Calculated properties

rock-salt MgSe (Fm-3m), +1.8% shear strain between [110] and [001] by PBEsol (remark: without LO-TO splitting) → highest zone-center phonon frequency 190 cm-1
IrCu2 (I4/mmm, #139) by PW91 → density of states within about 0.2 eV of the Fermi level 0.872 states/eV per atom, mean Fermi velocity 3.794 10⁵ m/s
TaVCN (P-6m2, #187) by LDA → density of states within about 0.2 eV of the Fermi level 0.463 states/eV per atom, mean Fermi velocity 4.856 10⁵ m/s
TiCu (Pmma) by LDA → volume 13.2 Å³/atom; vs lab value: TiCu (P4/mmm): volume = 14.08 Å³/atom (diffraction)
Ti (P6/mmm), -1% uniaxial strain along [1-100] by PBEsol → mean transverse strain 0.266 %
NiIn2 (I4/mcm, #140) by MACE-MPA-0 (machine-learned potential) → bulk modulus 72 GPa
HfNbC2 (P4/mmm, #123), on the lattice of TaNbC2 by r2SCAN → density of states within about 0.2 eV of the Fermi level 0.267 states/eV per atom, mean Fermi velocity 7.786 10⁵ m/s
CsI (Fm-3m, #225) by PBE → volume 60.4 Å³/atom; vs lab value: CsI (Pm-3m): volume = 47.62 Å³/atom (diffraction)
CoAs (P6_3/mmc, #194) by LDA → formation energy -0.31 eV/atom; vs lab value: CoAs (Pnma): formation enthalpy = -40.6 kJ/mol (298.15 K)
LaCu2Si2 (I4/mmm, #139) by PBEsol → phonon-limited resistivity at 300 K 12.2 μΩ cm
B1 SrO by PBE → volume 17.5 Å³/atom; vs lab value: volume = 17.18 Å³/atom (diffraction)
cubic BaF2 (Fm-3m), -3% biaxial strain in the (111) plane by PBEsol (remark: without LO-TO splitting) → highest zone-center phonon frequency 263 cm-1; vs lab value: unstrained BaF2 (fluorite, Fm-3m): highest zone-centre phonon = 240.9 cm⁻¹ (single crystal, 300 K, Raman spectroscopy)
MoH2 (I4/mmm, #139), on the lattice of TiH2 by PBEsol → elastic constant C13 171.3 GPa, elastic constant C33 345.6 GPa, elastic constant C44 92.58 GPa, Drude plasma energy (mean over directions) 7.273 eV, Drude plasma energy (in the basal plane) 7.493 eV, Drude plasma energy (along c) 6.811 eV
δ-HAlO2 (Pmn2_1, #31) by r²SCAN+rVV10 → hole mass (harmonic mean over directions) 1.179 m_e
SiGe (P-3m1) by PBEsol → elastic constant C44 42.97 GPa, Poisson's ratio (Hill average) 0.232, Vickers hardness (empirical estimate) 8.008 GPa, longitudinal speed of sound in a polycrystal 6.214 km/s, transverse speed of sound in a polycrystal 3.673 km/s, elastic Debye temperature 437.2 K
CdZnSSe (P3m1, #156) by PET-OMat-S (machine-learned potential) → mean lattice thermal conductivity at 300 K 9.559 W/(m K), lattice thermal conductivity across the c axis at 300 K 10.00 W/(m K), lattice thermal conductivity along the c axis at 300 K 8.669 W/(m K), mean lattice thermal conductivity at 300 K with a single isotope of each element 9.950 W/(m K)